DFT results

At the r2SCAN+D3(BJ) level, C₉H₅N [P-1, no. 2] (under 4 GPa) shows a V/N of 8.8 Å^3/atom. Measurements on C9H5N (P-1) at ambient pressure find a volume of 11.28 Å³/atom (120 K, diffraction).

According to MACE-MPA-0 (machine-learned potential), NiAs-type IrSn (under 12 GPa) has a V/N of 18.8 Å^3/atom. As measured, IrSn (P63/mmc) at ambient pressure has a volume of 19.05 Å³/atom (diffraction).

According to PBEsol, cadmium tin arsenide [Pmm2, no. 25] has a V/N of 28.0 Å^3/atom.

According to PET-OMat-S (machine-learned potential), ScZnGa [P-62m, no. 189] has a V/N of 17.7 Å^3/atom.

At the SevenNet-0 (machine-learned potential) level, Mn₂IrCo₂CuAl₂ [P-4m2, no. 115] (P-4m2 ordering, 100% unlike pairs) shows a V/N of 12.7 Å^3/atom.

At the r2SCAN+rVV10 level, Sr₂MnWO₆ [P2₁/c, no. 14] (biaxial ε∥ = +1.6%, (100) plane) (remark: not the ground state) shows a V/N of 13.0 Å^3/atom. When unstrained Sr2MnWO6 (P21/c) is measured, the volume is 12.92 Å³/atom (diffraction).

According to N12, ordered Mg₀.₈Zn₀.₂Te [R-3m, no. 166] has a V/N of 24.9 Å^3/atom.

At the LDA level, α-tantalum hemicarbide shows a V/N of 13.3 Å^3/atom. Experiment gives it a volume of 13.77 Å³/atom (293 K, diffraction).

At the rVV10 level, C₆H₃Cl₃ [C2/c, no. 15] (biaxial ε∥ = -0.8%, (001) plane) shows a V/N of 14.0 Å^3/atom.

At the HSE06 level, Ba2CoNiSb2 [P-6m2] (remark: doubtful) shows a V/N of 29.1 Å^3/atom.

At the r²SCAN level, Pb₄CdS₄Te [I4/m, no. 87] (uniaxially strained by +1% along [100]) shows a V/N of 27.3 Å^3/atom.

At the PBEsol level, VSnO2 [R-3m] shows a V/N of 13.3 Å^3/atom.